Calculated properties

Si₂CGe (#160), neutral Si_C, 28-atom simulation cell, with respect to the elemental phases | DFT (PBE) (remark: doubtful: it includes the strain energy of another functional's geometry) | ΔEf: 0.09 eV
WTiO₄ (#44), (1 0 0) slab, 6.0 Å thick film | r2SCAN meta-GGA (remark: doubtful: it includes the strain energy of another functional's geometry) | E_surf: 0.52 J/m²
Ti₂ZnSi (#47), (1 1 0) slab, 6.7 Å thick film | DFT (PBE) | work function: 4.25 eV
Si₂GeN₄ (#11), (0 1 0) slab, 4.4 Å thick film | DFT-LDA | E_surf: 2.98 J/m²
CoMnP₂ (#31), (0 1 0) slab, 10.2 Å thick film | DFT (PBEsol) (remark: doubtful) | E_surf: 3.07 J/m²
Al₃GaB₄N₄As₄ (#187) | MACE-MPA-0+D3(BJ) (machine-learned potential) (remark: doubtful: it relaxed to a cell whose proportions differ from the given one's by over 8%) | highest zone-center phonon frequency of the computed cell: 780.8 cm⁻¹ | mixing enthalpy with respect to P-6m2 AlBNAs and P-6m2 GaBNAs: 3.922 meV atom⁻¹
Nb4Zn3Al6Si3 (Pmm2) | PW91 (remark: doubtful: it includes the strain energy of another functional's geometry) | enthalpy of formation: -0.32 eV per atom
SiO2, (0001) film, about 7 Å thick, with Se for the outermost O | DFT (PBEsol) | ionization potential (IP): 6.43 eV
Ga2Sc5InN8 (P1) | DFT (PBE) | volumetric mass density: 4.543 g/cc | average distance from each atom to its closest neighbor: 2.049 Å | cell length a: 5.996 Å | lattice constant b: 6.021 Å | c-axis length: 7.134 Å | average distance from In to its 4 nearest neighbors: 2.173 Å
GeSi₃O₈ (#65), neutral Liᵢ, 24-atom simulation cell, with respect to the elemental phases | MACE-MPA-0+D3(BJ) (machine-learned potential) | ΔEf: 0.66 eV
Ba2Ge (Pnma), (010) surface, 10.9 Å film | DFT (PBE) | ionization potential (IP): 2.24 eV
α-stannous oxide | WC | computed Eg: 0.00 eV; vs measured: band gap 0.7 eV
rhombohedral BiFeO3 (R3c), Pb substituting for Bi, 1 in 6 | DFT (PBEsol) | total spin moment ms of the cell: 1.003 Bohr magnetons | maximum spin magnetic moment on a single atom: 3.591 Bohr magnetons
GaAlP2 (P3m1), (11-20) surface, 3.8 Å film | rSCAN | E_vac − E_CBM: 3.78 eV
ScInN2 (I41/amd), (001) surface, 4.5 Å film | DFT (PBEsol) | ionization potential (IP): 3.84 eV
nickel, (0 0 1) slab, 5.2 Å thick film | DFT (PBEsol) | magnetic moment per atom: 0.74 μB/atom
SiGe₂N₄ (#11), (0 1 0) slab, 7.6 Å thick film | WC (remark: doubtful: it includes the strain energy of another functional's geometry) | E_surf: 2.34 J/m²
α-titanium nitride bromide (#59), free-standing 2D crystal, 2 ML | DFT-LDA | cleavage energy: 0.15 J/m²
TiMoN (I41md), (110) surface, 5.9 Å film | DFT (PBEsol) | average distance from each atom to its closest neighbor: 1.964 Å | film thickness measured between the outermost atomic centers: 4.477 Å | minimum nearest-neighbour distance: 1.864 Å
Al2AsP (P-4m2) | DFT (PBE) | highest zone-center phonon frequency of the computed cell: 409.8 cm⁻¹ | mixing enthalpy with respect to F-43m AlP and F-43m AlAs: 8.275 meV atom⁻¹
titania (#152), (10-11) slab, 7.8 Å thick film | LDA+U (remark: doubtful: it includes the strain energy of another functional's geometry) | E_surf: 0.21 J/m²; vs measured: TiO2 (rutile, P42/mnm): mean surface energy 2.2 J/m² (calorimetry)
fcc calcium (#225), (1 1 0) slab, 7.8 Å thick film | r2SCAN meta-GGA | computed Eg: 0.00 eV; vs measured: bulk Ca (Fm-3m): band gap 0 eV (a metal, no gap)
Hg, (001) film, about 8 Å thick, with Li for the outermost Hg | DFT (PBE) | computed Eg: 0.00 eV
HfZr₃ (#194), (0001) slab, 7.6 Å thick film | MACE-MPA-0 (machine-learned potential) | E_surf: 1.51 J/m²